Computed values

Crystal, Space group, Case, Theory, Remark, Result, measured
rutile tin dioxide, No. 136, at a pressure of 6 GPa, DFT-PBEsol, -, directionally averaged hole effective mass (harmonic mean) 1.378 m_0; G_VRH 82.47 GPa; E_VRH 220.0 GPa; elastic constant C11 248.0 GPa; elastic constant C12 206.4 GPa, "SnO2 (P42/mnm) at ambient pressure: Young's modulus = 262 GPa (single crystal, Voigt-Reuss-Hill average of ultrasonic elastic constants), C12 = 177 GPa (single crystal, ultrasonic pulse superposition); SnO2 (cassiterite (rutile structure), P42/mnm) at ambient pressure: shear modulus = 101.8 GPa (298 K, isotropic average), C11 = 261.7 GPa (298 K)"
MoNiTiW, No. 216, -, DFT-PBEsol, -, lattice parameter along the a axis 6.110 angstrom; ρ 11.25 g/cm^3; nearest-neighbor distance averaged over all atoms 2.646 angstrom, -
Br₂Lu, No. 225, -, AM05, without LO-TO splitting, ω_max(Γ) 158 cm^-1, -
zinc-blende GaSb, F-43m, +2% uniaxial strain along [001], DFT-PBEsol, -, bulk modulus B0 50 GPa, "unstrained GaSb (F-43m): bulk modulus = 56 GPa (polycrystal, 298 K)"
Co₂NbRu, No. 123, -, DFT-r2SCAN, -, lowest zone-centre optic mode frequency (negative when imaginary) 165.5 cm^-1, -
CN₂Ta₂W, No. 156, -, DFT-r2SCAN, -, D(E) averaged from about 0.2 eV below to about 0.2 eV above EF 0.077 states/eV per atom, -
rocksalt strontium oxide, No. 225, "biaxial ε∥ = +0.75%, (001) plane", HSE06@PBE, -, calculated bandgap energy 5.0 eV, unstrained SrO (Fm-3m): band gap = 5.7 eV
wurtzite AlN, P63mc, -0.75% biaxial strain in the (0001) plane, DFT-PBEsol, -, lattice parameter along the a axis 3.090 angstrom; unit-cell parameter c 5.006 angstrom; ρ 3.288 g/cm^3; nearest-neighbor distance averaged over all atoms 1.883 angstrom; shortest Al nearest-neighbour distance 1.883 angstrom; distance from Al to its farthest first-shell neighbor 1.901 angstrom, "unstrained AlN (P63mc): a = 3.11, c = 4.982 Å (fully relaxed), density = 3.25 g/cm³ (ceramic)"
silica, No. 141, -, revPBE, -, total energy with respect to the rutile-type structure 52.33 meV per atom, -
ordered Ta₀.₅Nb₀.₅C, No. 123, -, DFT-PBEsol, -, "highest Γ-point phonon frequency of the simulation cell 611.5 cm^-1; energy of mixing ΔE_mix (reference states: TaC and NbC, both in space group Fm3̄m) -3.398 meV per atom", -
α-quartz-type beryllium fluoride, -, -, PET-OMAD-S (machine-learned potential), -, G_VRH 22.06 GPa; E_VRH 47.80 GPa; elastic constant C11 44.35 GPa; elastic constant C12 5.69 GPa; elastic constant C13 4.99 GPa; elastic constant C33 52.46 GPa, -
C₃Nb₂W₂, No. 139, -, DFT-PBE, -, D(E) averaged from about 0.2 eV below to about 0.2 eV above EF 0.531 states/eV per atom, -